DFT results

According to PBEsol+U, monoclinic MnCa2SbO6 [C2/m] (remark: not the ground state) has a largest on-site spin moment of 3.825 μ_B. At the TASK level, a neutral vacancy on the bromine sublattice in monoclinic NbOBrI2 [C2/m] (periodic cell with 30 atoms) (remark: doubtful: differences from other cells or methods may come from unequal k-meshes, smearings or other settings) shows a largest on-site spin moment of 0.704 μ_B. At the r2SCAN level, a (110)-oriented triclinic CoPdAg2F6 surface [P-1] (d_slab = 6.4 Å) shows a largest on-site spin moment of 3.072 μ_B. According to HSE06, a neutral H interstitial in BaZrSiO5 [C2/c] (32-atom cell) (remark: doubtful: differences from other cells or methods may come from unequal k-meshes, smearings or other settings) has a largest on-site spin moment of 0.541 μ_B. At the r2SCAN level, Sr2PrSbO6 [P21/c] shows a largest on-site spin moment of 1.832 μ_B. According to PBEsol, melilite-type CoSr2Ge2O7 has a largest on-site spin moment of 2.403 μ_B. In the lab, CoSr2Ge2O7 (P-421m) shows an ordered moment of 2.81 μB (for Co, 2.5 K, neutron powder diffraction). At the r2SCAN level, a neutral vacancy on the oxygen sublattice (1-fold site) in orthorhombic zinc metavanadate [Amm2] (periodic cell with 36 atoms) (remark: doubtful) shows a largest on-site spin moment of 0.964 μ_B. According to optB88-vdW, an isolated sheet of rhombohedral MnCa2I6 [R-3] (1 monolayer) has a largest on-site spin moment of 4.590 μ_B. According to HSE06, a manganese substitutional on iridium in cubic Cu3Ir4O12 [Im-3] (1 out of 8) has a largest on-site spin moment of 2.878 μ_B. At the MVS level, SrGd2Al2O7 [I4/mmm] shows a largest on-site spin moment of 6.754 μ_B. At the r2SCAN+D3(BJ)-ATM level, a (001)-oriented tetragonal VMg4O5 surface [I4/m] (d_slab = 8.5 Å) (remark: not the ground state) shows a largest on-site spin moment of 2.376 μ_B. At the HSE06 level, a neutral Hg vacancy (site 1 of 3) in Hg4Se3Te [Pmn21] (32-atom cell) shows a largest on-site spin moment of 0.122 μ_B. At the LDA level, MoPt15N32 [R-3] (remark: doubtful: the moment doesn't fit the electron count, so bands are partly filled on this k-mesh) shows a largest on-site spin moment of 1.752 μ_B. According to HSE12, BaOsCoO6 [P312] has a largest on-site spin moment of 0.552 μ_B. At the GAM level, cubic InOsBa2O6 [Fm-3m] (remark: not the ground state) shows a largest on-site spin moment of 1.992 μ_B. At the r2SCAN+rVV10 level, trigonal SnMn2F6 [P-31m] shows a largest on-site spin moment of 4.419 μ_B. According to r2SCAN, ilmenite-type sodium manganese trichloride has a largest on-site spin moment of 4.574 μ_B. At the BEEF-vdW level, trigonal H6Cu3ZnO6Cl2 [P-3m1] shows a largest on-site spin moment of 0.621 μ_B. According to PBEsol+D3, monoclinic CuCaF5 [C2/c] (remark: not the ground state; doubtful: the moment doesn't fit the electron count, so bands are partly filled on this k-mesh) has a largest on-site spin moment of 0.822 μ_B. At the PBEsol level, a (100)-oriented monoclinic MnInF3 surface [C2/m] (d_slab = 21.6 Å) (remark: not the ground state) shows a largest on-site spin moment of 4.286 μ_B. According to optPBE-vdW, Cs2MnF2Cl4 [I4/mmm] has a largest on-site spin moment of 2.792 μ_B. According to r2SCAN, a (110)-oriented film of MnInI3 (thickness t ≈ 8 Å (ordered-cell indices), Cl substitution at the outermost I sites) has a largest on-site spin moment of 4.398 μ_B. According to r2SCAN+rVV10, an isolated sheet of α-titanium(III) chloride (2 ML) has a largest on-site spin moment of 0.896 μ_B. At the vdW-DF-C09 level, an iron substitutional on molybdenum (site 4 of 4) in orthorhombic Mo2S3Te [Pmm2] (1 out of 8) shows a largest on-site spin moment of 1.885 μ_B. At the BLYP level, a (11-20)-oriented trigonal PtMnBaO6 surface [P312] (d_slab = 10.2 Å) shows a largest on-site spin moment of 2.273 μ_B. At the LDA level, a rhenium substitutional on copper in orthorhombic Cu2MgSiS4 [Pmn21] (1 out of 8) (remark: doubtful: differences from other cells or methods may come from unequal k-meshes, smearings or other settings) shows a largest on-site spin moment of 1.113 μ_B. According to r2SCAN-L, diaboleite (H4Pb2CuO4Cl2) has a largest on-site spin moment of 0.643 μ_B. At the HISS level, a (001) film of RbTiSe2 (about 8 Å thick (on the ordered crystal's own axes), with Te for the outermost Se) shows a largest on-site spin moment of 0.932 μ_B. According to SOGGA11, A-site-ordered spinel Cr4GaCuS8 (remark: not the ground state) has a largest on-site spin moment of 2.821 μ_B. Experiment gives it an ordered moment of 2.47 μB (for Cr, 2 K, powder neutron diffraction). At the r2SCAN level, a (11-20)-oriented trigonal plutonium(III) oxysulfide surface [P-3m1] (d_slab = 7.6 Å) (remark: doubtful: the cell isn't fully relaxed) shows a largest on-site spin moment of 5.031 μ_B. According to optPBE-vdW, a (110)-oriented cubic Co2TiSc surface [Fm-3m] (d_slab = 6.4 Å) has a largest on-site spin moment of 0.000 μ_B. At the DSH level, a rhenium substitutional on zinc in β-zinc molybdate (1 out of 4) (remark: doubtful: differences from other cells or methods may come from unequal k-meshes, smearings or other settings) shows a largest on-site spin moment of 2.426 μ_B.